When Cu2CdSnO4 (space group C2/m) is calculated with MACE-MPA-0 (machine-learned potential) (remark: without LO-TO splitting), the ω_max(Γ) is 586 1/cm. We ran PBE on HfAlN2 (space group P-3m1) and found that its electronic DOS in a window of about ±0.4 eV centered on the Fermi energy is 0.229 states/eV per atom. When BiSbS3 (space group R3m) is calculated with PBE+D3(BJ), the volume per atom is 24.6 Å³/atom. We ran PBEsol+D3(BJ) on a sheet of CdZnCl4 (space group C2/m) (2 layers) and found that its ionisation energy is 7.80 eV. Experimentally, ZnTiO3 (R-3) has a formation enthalpy of -309.1 kcal/mol (298 K). We ran PBE on ilmenite-type ZnTiO3 (space group R-3) (remark: doubtful: it includes the strain energy of another functional's geometry) and found that its enthalpy of formation is -2.35 eV per atom. We ran PBEsol on a neutral Al-on-In antisite in InAlN2 (space group P3m1) (36-atom cell, from the pure elements) (remark: doubtful: it includes the strain energy of another functional's geometry) and found that its energy of formation is -3.17 eV. We ran PBEsol on oxygen-site fluorine in alpha-cristobalite GeO2 (space group P41212) (1 in every 16 substituted) and found that its ΔE_sub is 0.93 eV. When MoTaS3Se (space group P3m1) is calculated with r²SCAN+rVV10 (remark: doubtful), the electronic DOS in a window of about ±0.4 eV centered on the Fermi energy is 0.337 states/eV per atom. When the (0 1 0) surface of CoNiCu (space group Imm2) (7.0-Å-thick slab) is calculated with PBEsol, the magnetic moment is 0.77 μB/atom. In the lab, ZrO2 (phase not stated) shows an electron affinity of 2.5 eV. When the (0 0 1) surface of monoclinic ZrO2 (5.2-Å-thick slab) is calculated with PBE, the electron affinity (EA) is 3.13 eV. As measured, LiNbO2 (P63/mmc) has a volume of 9.66 Å³/atom (diffraction). We ran MACE-MPA-0+D3(BJ) (machine-learned potential) on LiNbO2 (space group P63/mmc) and found that its volume per atom is 9.8 Å³/atom. In experiments on bulk ZnTe (F-43m), the band gap is 2.39 eV (2 K). When the (1 1 0) surface of sphalerite ZnTe (13.1-Å-thick slab) is calculated with GLLB-SC, the theoretical minimum direct band gap is 2.485 eV.